DFT results

With r2SCAN, we obtain for TaIrAgAl [#216] a density ρ of 13.30 g/cm³, an avg. NN distance r_NN of 2.741 Å, a unit-cell edge length a of 6.331 Å and a mean bond length between the Ir site and its 8 nearest neighbours of 2.741 Å. With HSE06+D3(BJ), we obtain for ordered HfS0.4Se1.2Te0.4 [#156] (+2.4% (0001) biaxial strain, out-of-plane dimension fixed) a computed energy gap of 0.31 eV. Calculations on AlSeF [#12] with r2SCAN+D3(BJ) yield a formation energy per atom of -2.10 eV/atom. Calculations on a 2D slab of SnInBiTe4 (+3% uniaxial strain along the shortest lattice vector) with LDA yield a computed smallest direct gap of 0.694 eV. With PET-MAD-S 1.6 (machine-learned potential), we obtain for Ga2Au2Sn [P3m1] a frequency of the lowest Γ-point optical mode (negative values denote imaginary frequencies) of 60.24 1/cm. With r2SCAN+rVV10, we obtain for GaBi5 [#15] (at 6 GPa) a D(E) averaged from about 0.4 eV below to about 0.4 eV above E_F of 0.419 states/eV per atom. With r2SCAN, we obtain for NaMnPO5 [#2] (under +3% shear between [001] and [010]) a largest on-site spin moment of 2.602 μ_B, an E(ε) − E(0) of 0.985 meV per atom and a stress in shear of 1.063 GPa. With RS-DDH, we obtain for CsVCl6 [#216] a computed smallest direct gap of 3.606 eV. Calculations on germanium(IV) sulfide [#205] with r2SCAN+D3(BJ) yield an average volume per atom of 17.5 Å³/atom. As measured, GeS2 (I-42d) has a volume of 22.88 Å³/atom (diffraction). With r2SCAN, we obtain for Ba4SiGe3 [Cm] a D(E) averaged from about 0.2 eV below to about 0.2 eV above E_F of 0.283 states/eV per atom. With PET-MAD-S 1.6 (machine-learned potential), we obtain for La9Co2NiBi3 [#164] (uniaxially strained by -1.2% along [1-100]) an E(ε) − E(0) of 0.669 meV per atom and a uniaxial stress (tension positive) of -0.585 GPa. Calculations on FeNi6Zn [#123] with PBEsol yield a magnetic moment per atom of 0.69 Bohr magnetons per atom. With SCAN, we obtain for MgHf5 [#189] (in the MgAg5 lattice) a D(E) averaged from about 0.2 eV below to about 0.2 eV above E_F of 0.733 states/eV per atom. Calculations on Sc4PdCo3 [#166] with r2SCAN yield an average volume per atom of 15.7 Å³/atom. With r2SCAN, we obtain for YCoOsGe2 [#119] an average volume per atom of 16.8 Å³/atom. With PBEsol, we obtain for Ti3VCo4 [#123] a density ρ of 7.144 g/cm³, an avg. NN distance r_NN of 2.527 Å, a unit-cell edge length a of 2.929 Å, a c-axis length of 11.65 Å and a mean first-shell distance ⟨R⟩ for the Co site of 2.635 Å.